Calculated properties

TiVO₄ (space group I4̄m2, #119) was studied in PBEsol, where its unit-cell parameter a equals 3.744 Å, its c lattice constant equals 9.373 Å, its ρ equals 4.115 g cm⁻³, its average nearest-neighbor distance equals 1.910 Å, its minimum distance from V to its nearest neighbors equals 1.902 Å and its maximum first-shell V–neighbour separation r_max equals 1.927 Å.
MoSTe (space group R3m, #160) (+2.4% biaxial strain in the (0001) plane) was studied in r2SCAN+rVV10, where its total energy per atom referenced to zero strain equals 15.21 meV per atom and its average in-plane stress (tensile positive) equals 4.583 GPa.
Within PET-MAD-S 1.6 (machine-learned potential), WMoN2 (space group P3m1) is found to have a frequency of the lowest Γ-point optical mode (negative values denote imaginary frequencies) of 78.50 cm-1.
GaAl₅PSb₄As (space group Pm, #6) (+0.75% biaxial strain in the (100) plane) was studied in PBE, where its unit-cell parameter a equals 7.340 Å, its unit-cell parameter b equals 4.291 Å, its c lattice constant equals 10.50 Å, its ρ equals 4.005 g cm⁻³, its average nearest-neighbor distance equals 2.556 Å and its minimum distance from Al to its nearest neighbors equals 2.445 Å.
Within PBEsol, Cs₃BrI₂ (space group C2/m, #12) (+2% biaxial strain in the (010) plane) is found to have an electron effective mass of 0.29 m₀.
Within TPSS, Ga₂AlNAs₂ (space group P3m1, #156) (-0.75% biaxial strain in the (0001) plane) is found to have a density of electronic states g(E) within roughly 0.2 eV on either side of the Fermi level of 0.103 states/eV per atom.
Pb2HfTaO6 (space group Fm-3m) was studied in LDA (remark: doubtful: it includes the strain energy of another functional's geometry), where its formation energy from the elements equals -2.69 eV per atom.
GeBiSbSe₄ (space group I4̄m2, #119) was studied in SevenNet-0 (machine-learned potential), where its formation energy from the elements equals -0.22 eV per atom.
Pb₄SnS₅ (space group I4/mmm, #139) (on the lattice of Pb4SnSe5) was studied in HSE06, where its calculated VBM–CBM gap equals 0.71 eV. When unstrained Pb0.8Sn0.2S (alloy, Pnma) is measured, the band gap is 1.22 eV (295 K, diffuse reflectance).
Within PBEsol, Mn₆GaSnC₂ (space group P4/mmm, #123) is found to have a magnetic moment of 0.70 μB/atom.
A sheet of Al₄TeSeS₂ was studied in HSE06@PBE (remark: doubtful), where its CBM depth below vacuum equals 3.57 eV.
Within PBE, LaInSb (space group I4₁md, #109) (at 2 GPa) is found to have a volume of 30.3 Å3/atom.
PbFCl (space group P63/mmc) (+0.5% uniaxial strain along [0001]) was studied in HSE06, where its calculated minimum direct energy gap equals 4.628 eV. Experiment gives unstrained PbFCl (P4/nmm) a band gap of 5.2 eV (single crystal, reflection spectroscopy).
paraelectric lithium metatantalate was studied in PBEsol (remark: without LO-TO splitting), where its highest Γ-point phonon frequency equals 908 cm-1.
Si₂CGe (space group P3m1, #156) (at 4 GPa) was studied in PBEsol, where its volume equals 13.8 Å3/atom.
Within HSE03, LiBiNb₂O₆ (space group P4/mmm, #123) is found to have a calculated VBM–CBM gap of 0.00 eV.
ordered AlSe₀.₅S₀.₅ (space group P6̄m2, #187) was studied in PBE+D3, where its electron effective mass equals 0.71 m₀.
Within HSE06, a sheet of SnSb₂Te₄ (+1.6% biaxial strain in its plane) (remark: doubtful: the step to a band edge, which was taken from another method's bands, may not hold here) is found to have a calculated VBM–CBM gap of 0.79 eV.
A sheet of BiSnSbS4 was studied in r2SCAN, where its average nearest-neighbor distance equals 2.775 Å, its vertical distance between the top and bottom atoms equals 9.944 Å, its unit-cell parameter a equals 3.998 Å and its average distance from the Bi site to its 6 nearest neighbors equals 2.857 Å.
Within r2SCAN, VHf2NbO8 (space group I-4) is found to have a volume of 10.7 Å3/atom.
Within r2SCAN, ordered Si₀.₅Ge₀.₅ (space group R3m, #160) (+1% biaxial strain in the (0001) plane) is found to have a total energy per atom referenced to zero strain of 2.700 meV per atom and an average in-plane stress (tensile positive) of 1.990 GPa.
Hf3TaC4 (space group R-3m) was studied in PBEsol, where its density of electronic states g(E) within roughly 0.2 eV on either side of the Fermi level equals 0.226 states/eV per atom.
Within GFN1-xTB (tight binding), a sheet of ordered W₀.₅Mo₀.₅S₂ is found to have a hole effective mass (harmonic mean over directions) of 1.188 m₀.
Within PBEsol, α-GeTe (space group R3m) is found to have a volume of 26.0 Å3/atom. Measurements on GeTe (Fm-3m) find a volume of 27.16 Å³/atom (diffraction).